We ran PBE on CsCl-type CsH (space group Pm-3m) (+1.5% shear strain between [110] and [001]) and found that its calculated smallest valence-to-conduction band gap at the same k-point is 2.694 eV. As measured, CsH (Fm-3m) has a band gap of 4.4 eV (at zero pressure).
We ran GW (G0W0 from PBE) on zinc-blende GaP and found that its calculated smallest valence-to-conduction band gap at the same k-point is 2.587 eV. As measured, it has a smallest direct gap of 2.77 eV (298 K, spectroscopic ellipsometry).
When Hf3O8Zr (space group P-42m) is calculated with PBE0@PBE, the calculated smallest valence-to-conduction band gap at the same k-point is 7.213 eV.
We ran HSE06@PBE on Cd2ZnS2Se (space group P3m1) and found that its calculated smallest valence-to-conduction band gap at the same k-point is 1.431 eV.
We ran GW (G0W0 from PBEsol) on AlGa2N3 (space group P-3m1) (on the lattice of AlSc2N3) and found that its calculated smallest valence-to-conduction band gap at the same k-point is 2.351 eV. As measured, AlGa2N3 (alloy, P63mc) has a band gap of 4.09 eV (film, photoluminescence peak).
We ran r²SCAN+D3(BJ) on CsF2Rb (space group P4/mmm) and found that its calculated smallest valence-to-conduction band gap at the same k-point is 6.039 eV.
We ran PW91 on PbS2Sn (space group P4/mmm) (lattice parameters set to PbSnSe2 values) (remark: doubtful: the gap is so narrow that the bands may be crossed or inverted) and found that its calculated smallest valence-to-conduction band gap at the same k-point is 0.053 eV.
We ran GLLB-SC on CSi (space group P3m1) ((10-10) plane strained biaxially by -2.4%) and found that its calculated smallest valence-to-conduction band gap at the same k-point is 3.925 eV. Measurements on unstrained CSi (cubic, F-43m) find a smallest direct gap of 6.0 eV (300 K).
We ran PBE+D3(BJ)-ATM on InN4Sc3 (space group P-6m2) (under +0.75% shear between [11-20] and [0001]) and found that its calculated smallest valence-to-conduction band gap at the same k-point is 1.304 eV.
We ran RPBE on Na6OS5 (space group P31m) (+3.6% (0001) biaxial strain, out-of-plane dimension fixed) and found that its calculated smallest valence-to-conduction band gap at the same k-point is 1.161 eV.
When GeO12Si2Sn3 (space group P2) (external pressure of 10 GPa) is calculated with HSE06@PBE, the calculated smallest valence-to-conduction band gap at the same k-point is 3.715 eV.
When AlGa3N4 (space group Pmm2) is calculated with HSE06@PBE, the calculated smallest valence-to-conduction band gap at the same k-point is 2.636 eV. In experiments on AlGa3N4 (alloy, P63mc), the band gap is 3.95 eV (film, 106 nm, 300 K, spectroscopic ellipsometry).
We ran HSE06@PBE on Al3Ga2InN6 (space group Cm) and found that its calculated smallest valence-to-conduction band gap at the same k-point is 3.064 eV.
When Ge2OF2 (space group C2/m) (-1% biaxial strain in the (001) plane) is calculated with r²SCAN+rVV10, the calculated smallest valence-to-conduction band gap at the same k-point is 3.600 eV.
We ran HSE03 on La2Mn2O3Se2 (space group I4/mmm) (-3% uniaxial strain along [100]) and found that its calculated smallest valence-to-conduction band gap at the same k-point is 2.581 eV and its maximum site-projected spin moment is 4.022 μ_B. When unstrained La2Mn2O3Se2 (tetragonal layered, I4/mmm) is measured, the ordered moment is 4.5 μB (for Mn, neutron powder diffraction).
We ran r2SCAN on a two-dimensional (2D) nanosheet of NbReS4 (ε_biax = +4.8% in plane) and found that its calculated smallest valence-to-conduction band gap at the same k-point is 1.361 eV.
We ran WC on Mg4S2SeTe (space group Cmmm) and found that its calculated smallest valence-to-conduction band gap at the same k-point is 1.226 eV.
When Ga2HfO6Sr (space group Imm2) is calculated with HSE06@PBE, the calculated smallest valence-to-conduction band gap at the same k-point is 4.720 eV.
We ran HSE06@PBE on B5GaN6 (space group P-62m) ((11-20) plane strained biaxially by -1.6%) and found that its calculated smallest valence-to-conduction band gap at the same k-point is 5.277 eV.
We ran HSE06@PBE on a sheet of In4Se3S (+4% biaxial strain in its plane) and found that its calculated smallest valence-to-conduction band gap at the same k-point is 1.502 eV.
We ran HSE06@PBE on MgO4Zn3 (space group P3m1) ((11-20) plane strained biaxially by +1%) and found that its calculated smallest valence-to-conduction band gap at the same k-point is 2.918 eV. As measured, Mg0.25Zn0.75O (alloy, wurtzite, P63mc) has a band gap of 3.8 eV (film, 300 K, optical absorption).
We ran PBE0@PBE on CLi (space group Immm) ((100) plane strained biaxially by -2.25%) and found that its calculated smallest valence-to-conduction band gap at the same k-point is 5.457 eV.
We ran HSE06 on akimotoite (MgO3Si) (space group R-3) and found that its calculated smallest valence-to-conduction band gap at the same k-point is 7.683 eV. Experiment gives MgO3Si (enstatite, Pbca) a band gap of 8.8 eV (300 K, normal-incidence specular reflectance).
When Ba2O6PaY (space group Fm-3m) (external pressure of 2.5 GPa) is calculated with PBEsol, the calculated smallest valence-to-conduction band gap at the same k-point is 3.605 eV.